DFT results

1. HgCd4Te5(100) surface in I-4m2, 6.9 Å thick film: HSE ionization potential 5.6 eV
2. FrLiZnPo2 in I-4m2, (100) surface, 9.1 Å film: SG4 ionization potential 4.1 eV
3. Mg2NiO3 in P-3m1, (11-20) surface, 4.5 Å film: HISS (remark: doubtful: the run may have ended in a false, metastable or unconverged electronic or spin state) ionization potential 3.0 eV
4. GaCuOS(001) surface in P21/c, 14.7 Å thick film: r²SCAN ionization potential 5.0 eV
5. Hg4CdSe2Te3(11-20) surface in R3m, 6.8 Å thick film: DFT-LDA ionization potential 5.2 eV
6. NbK3O2S2(110) surface in Fmm2, 17.2 Å thick film: r²SCAN ionization potential 5.5 eV
7. Al2In3PAs4(100) surface in Imm2, 6.2 Å thick film: HSE ionization potential 5.5 eV
8. SbSeO in C2, atomically thin sheet, 4-layer: rVV10 ionization potential 5.0 eV
9. yttrium monoaluminate(010) surface in Pmc21, 11.3 Å thick film: GGA-PBEsol ionization potential 6.2 eV
10. ZnLiNaO2(100) surface in C2/m, 5.3 Å thick film: r2SCAN+D3(BJ) ionization potential 3.9 eV
11. cesium tetrafluoroarsenite(100) surface in C2, 11.4 Å thick film: HSEsol+SOC ionization potential 7.7 eV
12. AuBa2P, (110) surface slab, roughly 8 angstroms thick, using the ordered phase's crystallographic axes, outermost phosphorus atoms replaced by arsenic: GGA-PBEsol ionization potential 3.1 eV
13. Zn5MgO6(100) surface in C2/m, 6.4 Å thick film: EV93 ionization potential 4.3 eV
14. anatase titanium(IV) oxide(101) surface, 14.0 Å thick film: r²SCAN ionization potential 7.7 eV [observed: ionisation energy 8.07 eV ((101) face, photoelectron spectroscopy)]
15. TlAgO2(11-20) surface in R-3m, 8.6 Å thick film: BLYP ionization potential 5.1 eV
16. RhSbS in P213, (001) surface, 9.0 Å film: GGA-PBEsol ionization potential 4.9 eV
17. distrontium cerium oxide(100) surface in Pbam, 6.1 Å thick film: r2SCAN+D3(BJ) ionization potential 4.8 eV
18. HgCsBrI2(100) surface in P21/m, 7.8 Å thick film: DFT-LDA ionization potential 6.0 eV
19. HfTlS2F(010) surface in P21/m, 7.3 Å thick film: GGA-PBEsol ionization potential 5.9 eV
20. MoZrO4(110) surface in I41/amd, 5.3 Å thick film: HISS ionization potential 5.6 eV
21. Ga4InAs5(010) surface in Cm, 8.1 Å thick film: HSE ionization potential 5.4 eV
22. AgBaSb(100) surface in I41md, 4.7 Å thick film: GAM ionization potential 2.4 eV
23. ScRbGeBr6(11-20) surface in P312, 10.5 Å thick film: HSE ionization potential 6.8 eV
24. ZnCdSSe(100) surface in Pmn21, 4.0 Å thick film: HSE ionization potential 6.7 eV